[r2SCAN+rVV10] Sc₃PS₃(110) slab (Pm3̄m): specific surface energy = 0.93 J m⁻²
[r2SCAN, harmonic] Co₅Pt (Cmmm): r2SCAN-calculated lowest optical vibrational frequency at Γ (minus sign for imaginary modes) = 132 cm^-1, highest zone-centre mode frequency from r²SCAN, neglecting LO–TO splitting = 259 cm^-1, r2SCAN frequency of the softest cell-doubling mode (imaginary shown as negative) = 85 cm^-1, softest unstable phonon frequency calculated with the r2SCAN functional (negative, or 0 if there is none) = 0 cm^-1, highest lattice vibrational frequency from the r2SCAN meta-GGA = 268 cm^-1, ⟨ω_ph⟩ (r2SCAN) = 185 cm^-1
[r2SCAN+rVV10] AlH2SI3 (P21): mean atomic volume = 29.7 Å³/atom
[RPBE] Li2NiSi (F-43m), compare: mixture: RPBE equilibrium volume = 12.00 Å³/atom, RPBE formation energy = -0.335 eV atom⁻¹
[DFT-r2SCAN] L12 CrNi₃: density = 8.62 g/cm3, energy above the convex hull of competing phases = 22 meV atom⁻¹, cohesive energy = 4.34 eV atom⁻¹, N(E_F) = 1.03 per eV per atom
[DFT-HSE06] Pb₃Ge₁₀Te₁₀S₃ (R3): calculated minimum direct band gap = 1.11 eV
[Boltzmann transport at a constant relaxation time (r2SCAN's bands fitted to HSE06's, with spin-orbit coupling)] CdPo (F4̄3m): (S²σ)_max for hole doping (CRTA, τ = 10 fs, T = 300 K) = 3.8 μW/(cm K²), doping-optimized p-type power factor along the most favorable axis at 300 K for a 10 fs scattering time = 3.8 μW/(cm K²), Seebeck coefficient α (no doping, 300 K) = -61 uV/K, inertial (conductivity) effective mass at 300 K with 10²⁰ holes/cm³ = 0.50 m_0, p-type Seebeck coefficient S (CRTA, p = 10²⁰ cm⁻³, T = 300 K) = 80 uV/K, ratio of the maximum p-type power factor along the best axis to the worst-axis power factor at the same carrier concentration and 300 K = 1.0
[rev-vdW-DF2] Ca5Bi2O5 (P4/mmm): heat of formation = -2.57 eV atom⁻¹
[DFT-r2SCAN] K₃Pb₅ThF₁₇ (Pm): heat of formation = -3.04 eV atom⁻¹
[DFT-r2SCAN] LiTiO(PO₄) (Pnma): shear modulus = 66 GPa, Young's modulus = 165 GPa
[r2SCAN+U] FeIn3O6 (Ia-3): net magnetic moment μ = 0.00 Bohr magnetons per atom
[r2SCAN+rVV10] cinnabar HgTe (P3121), (11-22) surface: specific surface energy = 0.38 J m⁻²
[DFT-r2SCAN] ZrB (R3̄m): shear modulus = 92 GPa, Young's modulus = 231 GPa
[DFT-r2SCAN] Zr₃BeB₅ (R32): shear modulus = 218 GPa, Young's modulus = 492 GPa
[DFT-r2SCAN] Ti₄O₃N (Pm3̄m): heat of formation = -2.38 eV atom⁻¹
[DFT-r2SCAN] orthorhombic perovskite SrTcO₃ (Pnma): site magnetic moment (max.) = 1.49 Bohr magnetons, saturation magnetization = 0.00 T, energy of the lowest non-ferromagnetic order relative to the ferromagnetic state = -349 meV per magnetic atom; vs measured: ordered moment = 1.9 μB (perovskite, powder, for Tc, earlier experiment)
[r2SCAN+U] W₄O₇ (Fd3̄m), temperature: 300: 4ph share of the scattering rate of heat-carrying phonons (r2SCAN+U, 300 K) = 9 %, MFP above which phonons contribute half of κ_L at 300 K from the Boltzmann transport equation with r²SCAN+U = 148.4 nm
[r2SCAN+U+rVV10] Cu(BF₄)F (P1̄): mean atomic volume = 11.6 Å³/atom
[AMSET without the carriers' screening of phonons (r2SCAN's bands fitted to HSE06's, with spin-orbit coupling)] SnTe (Pnma), temperature: 600, bands: hse06, carriers: electrons, doping: 19: polar optical phonon scattering rate of electrons in the pure crystal at 600 K = 59.2 per ps, S (AMSET, n_e = 10¹⁹ cm⁻³, T = 600 K) = -282 uV/K
[DFT-r2SCAN] HfTiN2 (I41/amd): net magnetic moment μ = 0.00 Bohr magnetons per atom
[DFT-HSE06] ScAl(BO₃)₂ (R3̄): calculated minimum direct band gap = 6.75 eV
[r2SCAN+rVV10] Hg₂CdSeS₂ (Cmc2₁): density = 6.86 g/cm3, energy above the convex hull of competing phases = 43 meV atom⁻¹, cohesive energy = 2.33 eV atom⁻¹
[DFT-r2SCAN] YWN₃ (R3̄): mean atomic volume = 12.8 Å³/atom
[DFT-r2SCAN] Ti3BeB5 (Pmma): 300 K resistivity of 8-nm-wide square nanowires from r2SCAN, corrected for spin-orbit interaction where applicable = 20.8 μΩ-cm, electron Drude lifetime τ_D at T = 300 K from r2SCAN, with spin–orbit correction if any = 27.4 fs, electrical resistivity due to phonon scattering at 77 K in the Ziman approximation, using r2SCAN with any correction for spin-orbit interaction = 0.25 μΩ-cm, Drude plasma frequency from r2SCAN, SOC-corrected where applicable = 4.56 eV, temperature coefficient of resistivity (TCR) due to electron-phonon scattering at 300 K = 0.534 % per K, ratio of worst-direction to best-direction resistivity in r2SCAN, after any SOC correction = 1.52
[r2SCAN+rVV10] Mo₁₆S₃₁ (R3m), gap: HSE06, wavelength: 589, thickness: 500: calculated Kane parameter E_p for the transition across the lowest direct bandgap = 0.19 eV
[r2SCAN+rVV10] TlIn₃Te₅ (R32), temperature: 300: c-axis lattice thermal conductivity at 300 K from the Boltzmann transport equation with r2SCAN = 0.50 W m-1 K-1
[DFT-r2SCAN] LaTiCrB₆ (Imm2): heat of formation = -0.63 eV atom⁻¹
[DFT-r2SCAN] Gd₂Sn₂O₇(111) slab (Fd3̄m) (remark: may be polar): specific surface energy = 1.66 J m⁻²
[r2SCAN+rVV10] KNaLi₂Mg₂Si₂S₈(101) slab (P4̄) (remark: perhaps lowered by a distortion): specific surface energy = 0.54 J m⁻²
[DFT-r2SCAN] Sc₄Zr₃O₁₂ (R3): net magnetic moment μ = 0.00 Bohr magnetons per atom
[DFT-HSE06] Ru2SeS3 (P21): calculated minimum direct band gap = 1.79 eV
[DFT-r2SCAN] Ga4Hf3Sn2O16 (C2/m): calculated band gap E_g = 3.43 eV